1. (0 1 0) GaAl3N4 surface in Cm, 7.8 Å thick layer: HSE06@PBE ionization potential 6.6 eV
2. (0 0 1) ScAlO3 perovskite surface, 7.5 Å thick layer: PBE ionization potential 6.5 eV
3. BiI3 in P-31m, 2D sheet, 2 ML: optB86b-vdW ionization potential 6.5 eV [measured: BiI3 (R-3): ionisation energy 6 eV (film, ultraviolet photoelectron spectroscopy)]
4. HfSeS in Cm, 2D sheet, 1 monolayer: PBE+D3(BJ) ionization potential 5.8 eV
5. (11-20) GaAlO3 surface in R3c, 7.4 Å thick layer: PBE+D3 ionization potential 7.0 eV
6. (0 1 0) SnSiO4 surface in Cmmm, 9.7 Å thick layer: LDA ionization potential 7.4 eV
7. Al2PAs in Cm, (010) surface, 7.9 Å film: PBE+D3 ionization potential 5.4 eV
8. Ga3PAs2 in Imm2, (010) surface, 5.9 Å film: r2SCAN ionization potential 5.4 eV
9. monoclinic As2Te3, 2D sheet, 2 ML: optB86b-vdW ionization potential 4.9 eV
10. (11-20) NaLaOSe surface in R3m, 12.0 Å thick layer: PBE+D3 ionization potential 3.8 eV
11. (11-20) SbPbAsO6 surface in P312, 10.4 Å thick layer: r2SCAN ionization potential 7.4 eV
12. Al4GeO8 in C2/m, (001) surface, 15.1 Å film: vdW-DF-cx ionization potential 6.7 eV
13. (0 0 1) alpha-cristobalite SiO2 surface, 5.3 Å thick layer: LDA ionization potential 8.0 eV [measured: SiO2 (amorphous): ionisation energy 9.4 eV]
14. (1 0 0) monoclinic AlNbO4 surface, 5.8 Å thick layer: PBE ionization potential 7.5 eV
15. GeScSbSe4 in R3m, 2D sheet, 1 monolayer: PBE+D3(BJ) (remark: doubtful) ionization potential 4.9 eV
16. (1 0 0) BAl2As2Sb surface in Imm2, 7.8 Å thick layer: PBEsol ionization potential 5.3 eV
17. As2Se3 in C2/m, sheet, 2 layers: PBE+D3(BJ) ionization potential 5.1 eV
18. (0 0 1) rock-salt PbTe surface in Fm-3m, 12.9 Å thick layer: PBEsol ionization potential 4.6 eV [measured: PbTe (Fm-3m): ionisation energy 5 eV (photoemission threshold)]
19. HfSiO4 in F-43m, (110) surface, 11.7 Å film: PBE ionization potential 5.5 eV
20. (0 1 0) SnGe surface in Imm2, H-passivated thin film, t = 13.1 Å: PBE ionization potential 4.4 eV
21. (1 1 0) Cs2PdPt2Se4 surface in Fmmm, 5.7 Å thick layer: PBEsol (remark: doubtful: the cells may differ in a second way, such as a distortion that only some of them made, so their differences needn't come from the stated change) ionization potential 3.5 eV
22. In2BrI in Amm2, sheet, 1 layer: HSE06@PBE (remark: doubtful) ionization potential 5.0 eV
23. Ge2Se3S, 2D sheet: r²SCAN+rVV10 ionization potential 6.0 eV
24. (1 1 0) Pb2SSe surface in P4mm, 15.3 Å thick layer: HSE06 ionization potential 4.6 eV